DFT results

We ran WC on monoclinic AuCdP₃ (No. 12) (-1% biaxial strain in the (010) plane) and found that its cell volume per atom is 19.6 A^3/atom.
When TaTiW2 (Pmmm) is calculated with SevenNet-0 (machine-learned potential), the cell volume per atom is 16.6 A^3/atom.
When trigonal ordered Sn₀.₇₅Si₀.₂₅O₂ (No. 156) is calculated with PBE, the cell volume per atom is 25.8 A^3/atom.
When tetragonal FeSi₂ (No. 123) (+1.5% uniaxial strain along [100]) is calculated with PET-OMat-S (machine-learned potential), the cell volume per atom is 12.6 A^3/atom. Experimentally, unstrained FeSi2 (P4/mmm) has a volume of 12.47 Å³/atom (diffraction).
We ran r2SCAN+D3(BJ) on WMoS2Se2 (Pm) and found that its cell volume per atom is 19.1 A^3/atom.
We ran r2SCAN on monoclinic ordered In₀.₅Al₀.₅N (No. 8) and found that its cell volume per atom is 12.8 A^3/atom.
When tetragonal As₆Ga₇Sb (No. 119) (-1.6% biaxial strain in the (001) plane) is calculated with PET-OMat-S (machine-learned potential), the cell volume per atom is 24.2 A^3/atom.
We ran PBEsol on SrPbTi2O6 (Pmm2) (-0.75% biaxial strain in the (010) plane) and found that its cell volume per atom is 12.0 A^3/atom.